| Formula | Symmetry | System | Theory | Remark | Result | observed |
|---|---|---|---|---|---|---|
| WNbSSe3 | P3m1 | - | PBE+D3(BJ) | - | average DOS within approximately ±0.2 eV of the Fermi level 0.456 states/eV per atom | - |
| GeSe | F-43m | - | LDA | - | average DOS within approximately ±0.2 eV of the Fermi level 0.213 states/eV per atom; Fermi velocity averaged over the Fermi surface 3.731 10⁵ m/s | - |
| Fe2LiNaAs2 | P4mm | - | MS2 | - | average DOS within approximately ±0.2 eV of the Fermi level 0.507 states/eV per atom | - |
| CuBe3O4 | Amm2 | - | r2SCAN+rVV10 | - | average DOS within approximately ±0.2 eV of the Fermi level 0.269 states/eV per atom; electron spin polarization in an energy window around E_F -99.94 %; highest spin moment of any atom 0.612 Bohr magnetons | - |
| hcp Ni | P63/mmc | +3% biaxial strain in the (0001) plane | revPBE | - | average DOS within approximately ±0.2 eV of the Fermi level 2.195 states/eV per atom; electron spin polarization in an energy window around E_F -84.11 %; highest spin moment of any atom 0.659 Bohr magnetons; strain energy per atom 17.51 meV/atom; average of the two in-plane principal stresses (tension taken as positive) 9.705 GPa | unstrained Ni (Fm-3m): ordered moment = 0.62 μB (for Ni, neutron scattering) |
| BiInPd4Y4 | P4/m | fixed Y4Pd4AlBi cell | LAK | - | average DOS within approximately ±0.2 eV of the Fermi level 0.547 states/eV per atom | - |
| HgNdMgNa | F-43m | uniaxial [001] strain of +2% | PBE | not the ground state | average DOS within approximately ±0.2 eV of the Fermi level 4.745 states/eV per atom; Fermi velocity averaged over the Fermi surface 0.639 10⁵ m/s; electron spin polarization in an energy window around E_F 79.37 %; highest spin moment of any atom 3.483 Bohr magnetons | - |
| AlCuCs2I6 | Fm-3m | - | PBE+D4+U | doubtful | average DOS within approximately ±0.2 eV of the Fermi level 0.055 states/eV per atom | - |